DFT results

* PdNi3Si4 (Pm), -1% biaxial strain in the (100) plane: GFN1-xTB (tight binding) (remark: doubtful: it relaxed to a cell whose proportions differ from the given one's by over 8%) mean atomic volume 14.3 A^3/atom
* cubic perovskite KMgF3: PET-OMAD-S (machine-learned potential) mean atomic volume 12.7 A^3/atom; vs expt.: volume = 12.67 Å³/atom (diffraction)
* Ga3InO6 (Cm), at 7.5 GPa: GFN1-xTB (tight binding) mean atomic volume 11.2 A^3/atom
* GeSi5 (P3m1): DFT (r2SCAN) mean atomic volume 20.6 A^3/atom
* Li8VO6 (R-3), +1% biaxial strain in the (0001) plane: SCAN (remark: doubtful) density of states within about 0.4 eV of the Fermi energy 0.189 states/eV per atom, spin polarization ratio near the Fermi energy 100 %
* GeBiSb3Te7 (P3m1, No. 156), -2.4% equibiaxial strain in (0001): HSE06@PBE theoretical band gap 0.28 eV
* Ba2BiTaO6 (barium bismuth tantalum oxide) (Amm2, No. 38): HSE06@PBE theoretical band gap 1.38 eV; vs expt.: Ba2BiTaO6 (R-3): band gap = 3.2 eV (film, 40 nm, optical absorption)
* GeSb2Te4, 2D slab: hybrid DFT (HSE06) theoretical band gap 1.09 eV
* In2Ga3As5 (C2), -3.6% uniaxial strain along [100]: DFT (PBE) (remark: doubtful: so small a gap may close between the k-points) theoretical band gap 0.03 eV; vs expt.: Ga0.6In0.4As (alloy, F-43m): band gap = 0.9 eV (polycrystal, direct, n-type, extrapolated to 0 K, optical absorption)
* Pd6GeSi2 (P-6, No. 174), +3% biaxial strain parallel to (0001), zero out-of-plane strain: DFT (PBE) E_strained − E_unstrained 26.02 meV atom⁻¹, average in-plane normal stress (+ tensile, − compressive) 8.652 GPa
* MgCd2ZnS4 (magnesium cadmium zinc sulfide) (P3m1, No. 156): DFT-LDA hole effective mass (harmonic mean over directions) 0.383 m₀
* Ni4SiGe3 (Pm, No. 6), -1% equibiaxial strain in (001): DFT (PBE) largest Ge–ligand distance in the first coordination shell 2.812 Å, relative change in the (001) interplanar spacing 0.989 %
* CaNi2P2 (I4/mmm), +3.6% uniaxial strain along [001], other dimensions held: DFT (PBEsol) density of states within about 0.2 eV of the Fermi energy 0.472 states/eV per atom, E_strained − E_unstrained 11.90 meV atom⁻¹, uniaxial stress σ (positive in tension) 7.326 GPa
* GeBiSbSe4 (R3m): r2SCAN+rVV10 electron effective mass m* 1.00 m₀
* BiCoO3 (bismuth cobalt oxide) (Pnma, No. 62): DFT (r2SCAN) total magnetic moment per atom 0.00 μ_B/atom
* NiZrO3 (nickel zirconium oxide) (R-3, No. 148): SevenNet-0 (machine-learned potential) lowest zone-center optical phonon frequency (negative if imaginary) 144.9 cm-1
* Nb4AlTe8 (niobium aluminum telluride) (F-43m, No. 216), +3% equibiaxial strain in (111): optB88-vdW mean atomic volume 28.8 A^3/atom
* Li2Cr3TeO8 (R-3m, No. 166), +0.75% equibiaxial strain in (10-10): mBJ maximum site-projected spin moment 2.695 μB
* ZnSiN2 (R3m, No. 160), +1.5% equibiaxial strain in (0001): DFT (PBEsol) mean atomic volume 10.7 A^3/atom
* GeSn2N4 (Pm, No. 6): DFT (PBEsol) mean atomic volume 14.8 A^3/atom
* BaTi2SnS6 (barium titanium tin sulfide) (P4/mmm, No. 123), pressure: 2 GPa: DFT (PBE) volume change -2.498 %
* 2H-WS2 (P63/mmc): GFN1-xTB (tight binding) (remark: without LO-TO splitting) highest-frequency Γ mode without LO–TO splitting 450 cm-1; vs expt.: highest zone-centre phonon = 438.3 cm⁻¹ (powder, 300 K, infrared reflectance)
* CoMg5O6 (P3m1): DFT-LDA maximum site-projected spin moment 2.359 μB
* A15 V3Si (Pm-3n, No. 223): DFT (PBE) density of states within about 0.2 eV of the Fermi energy 1.519 states/eV per atom
* Pb2HfTiO6 (lead hafnium titanium oxide) (I4/m, No. 87): r2SCAN0 theoretical lowest direct bandgap 4.810 eV
* SiGe (P63/mmc, No. 194): DFT (PBE) (remark: doubtful) electronic density of states at the Fermi level N(E_F) 0.352 states/eV per atom
* manganite (HMnO2), +0.75% shear deformation between [100] and [010]: CHGNet 0.3.0 (machine-learned potential) E_strained − E_unstrained 0.059 meV atom⁻¹, τ 0.283 GPa
* Cd2Hg2S3Se (Pmm2): Stillinger-Weber (force field) bulk modulus B_0 61 GPa
* In2GaSb3 (indium gallium antimonide) (Imm2, No. 44): DFT (r2SCAN) (remark: doubtful: the gap is so narrow that the bands may be crossed or inverted) theoretical lowest direct bandgap 0.055 eV
* Cd4Hg4Te7Se (P3m1, No. 156): PET-OMat-S (machine-learned potential) mean atomic volume 35.8 A^3/atom
* InGa3TeSe3 (P3m1, No. 156), -1.5% equibiaxial strain in (0001): PBE+D3(BJ) lowest zone-center optical phonon frequency (negative if imaginary) 18.47 cm-1
* Li2SbNbS6 (R-3, No. 148): SevenNet-l3i5 (machine-learned potential) Voigt–Reuss–Hill shear modulus 16.88 GPa, E_Hill 43.47 GPa, C11 53.87 GPa, C12 18.56 GPa, C13 26.43 GPa, C33 58.42 GPa